Calculated properties

At the r²SCAN+rVV10 level, Rb2Mg2InCl7 [I4/mmm, tetragonal] shows an electron density of states mass of 0.96 m_e, an effective density of conduction states at 300 K of 2.3e+19 per cm³, a distance to the next conduction band of 0.29 eV, a hole mass of 1.6 m_e, a hole density of states mass of 3.6 m_e and an effective density of valence states at 300 K of 1.7e+20 per cm³.

According to r2SCAN meta-GGA, La2PtSn2 [C2/m, monoclinic] has a mean Bader charge (La) of 1.45 e, a mean Bader charge (Pt) of -1.57 e and a mean Bader charge (Sn) of -0.66 e.

At the r²SCAN+U level, Tl2U3NpO12 [R-3m] shows a computed least direct gap of 1.58 eV and a computed band gap with spin-orbit coupling of 1.11 eV.

At the r2SCAN meta-GGA level, FeNiPd4 [C2/m, monoclinic] shows a volume of 14.0 Å³ per atom.

At the r²SCAN+U+rVV10 level, RbMgMnCl5 [C2/c, monoclinic] shows an electron density of states mass of 1.7 m_e, an effective density of conduction states at 300 K of 5.8e+19 per cm³, a distance to the next conduction band of its spin of 0.05 eV, a hole mass of 7.3 m_e, a hole density of states mass of 6.3 m_e and an effective density of valence states at 300 K of 3.9e+20 per cm³.

At the r2SCAN meta-GGA level, Sc6IrO12 [R-3] shows a field gradient Vzz (Sc) of -5.61 ×10²¹ V/m², a field gradient's asymmetry (Sc) of 0.48, a quadrupole coupling size (Sc) of 29.9 MHz and a highest NQR line (Sc) of 6.25 MHz.

At the r2SCAN meta-GGA level, ThCu4Au [F-43m, cubic] shows a plasma frequency of 4.17 eV, a rms Fermi velocity of 4.46 ×10⁵ m/s and a resistivity times mean free path of 13.2 ×10⁻¹⁶ Ω m².

According to r2SCAN meta-GGA, Sr3Ca7Au4 [C2/m] has a nearest neighbours (Ca–Au) of 2.99 Å and a nearest neighbours (Sr–Au) of 3.41 Å.

At the r²SCAN+rVV10 level, La6ZnN2 [I4/mmm, tetragonal] shows an absorption of a small sphere in water (400 to 700 nm) of 29 μm²/μm³ and an absorption of a small sphere in water (700 to 1350 nm) of 5.0 μm²/μm³.

At the r2SCAN meta-GGA level, Co2HfIn [Fm-3m, cubic] shows a volume of 15.3 Å³ per atom.

At the r²SCAN shifted to the HSE06 gap level, Er2ZrS5 [Pnma] shows a refractive index at 589 nm (along a) of 3.03, a refractive index at 589 nm (along b) of 3.12 and a refractive index at 589 nm (along c) of 3.03.

At the r2SCAN meta-GGA level, Cu4AuZn5 [P4/mmm, tetragonal] shows a reflectance (450 nm) of 47 %, a reflectance (550 nm) of 61 %, a reflectance (633 nm) of 92 % and a reflectance (650 nm) of 93 %.

At the r2SCAN meta-GGA level, BaPd4Au8 [I4/mmm, tetragonal] shows a shear modulus of 29.1 GPa, a Young's modulus of 80.8 GPa, a Poisson ratio of 0.39, a density of 14.6 g/cm³, a hydrostatic bulk modulus of 122 GPa and a universal anisotropy index of 1.6.

In the lab, GaTe (P63/mmc) shows a smallest direct gap of 1.45 eV (film, optical transmission). In the lab, GaTe (layered, C2/m) shows a band gap of 1.66 eV (300 K). According to HSE06 hybrid DFT, GaTe [R-3m, rhombohedral] has a computed least direct gap of 1.24 eV, a computed band gap with spin-orbit coupling of 0.69 eV and a computed least direct gap with spin-orbit coupling of 1.14 eV.

In experiments on LiBO2 (P21/c), the volume is 9.26 Å³/atom (diffraction). At the r2SCAN meta-GGA level, LiBO2 [P21/c] shows a volume of 9.2 Å³ per atom.

According to r2SCAN meta-GGA, AlW4S8 [F-43m, cubic] has an energy of formation of -0.85 eV per atom.

According to r2SCAN meta-GGA, Zr9Mo4Ru [P6_3/mmc, hexagonal] has a field gradient Vzz (Ru) of 10.3 ×10²¹ V/m², a field gradient's asymmetry (Ru) of 0.00, a quadrupole coupling size (Ru) of 114 MHz and a highest NQR line (Ru) of 34.2 MHz.

At the r2SCAN meta-GGA level, ScHfAl2 [Cmmm, orthorhombic] shows a colour CIELAB (L*) of 77, a colour CIELAB (a*) of 1, a colour CIELAB (b*) of 3 and a colour CIELAB (C*) of 3.

At the r2SCAN meta-GGA level, LaMg4Zn [P-62m] (remark: metallic, and in good metals electrons carry most of the heat) shows a bulk over shear modulus of 1.72, a longitudinal sound speed of 4.73 km/s, a transverse sound speed of 2.71 km/s, a mean sound speed of 3.01 km/s, a Debye temperature of 311 K and a minimum lattice thermal conductivity of 0.68 W/(m K).

According to r2SCAN meta-GGA, NiRhPtZn [F-43m, cubic] has an electrons per atom (filled shells, Zn 3d) of 10 and a band centre from the Fermi level (filled shells, Zn 3d) of -7.25 eV.

According to r2SCAN meta-GGA, Sb6O13 [P2_1/m, monoclinic] has a hole mass (along b) of 2.4 m_e and a hole mass (along a) of 7.4 m_e.

According to r²SCAN+rVV10, ordered WSe0.5S1.5 [P-6m2, hexagonal] has a shear modulus of 42.0 GPa, a Young's modulus of 102 GPa, a Poisson ratio of 0.21, a density of 8.03 g/cm³, a hydrostatic bulk modulus of 40.7 GPa and a universal anisotropy index of 5.8.

According to r2SCAN meta-GGA, Cs2YbF5 [C2/m, monoclinic] has a volume of 20.9 Å³ per atom.

At the r2SCAN meta-GGA level, Ni2BiTe [Pbcm] shows a colour CIELAB (L*) of 79, a colour CIELAB (a*) of 6, a colour CIELAB (b*) of 8 and a colour CIELAB (C*) of 10.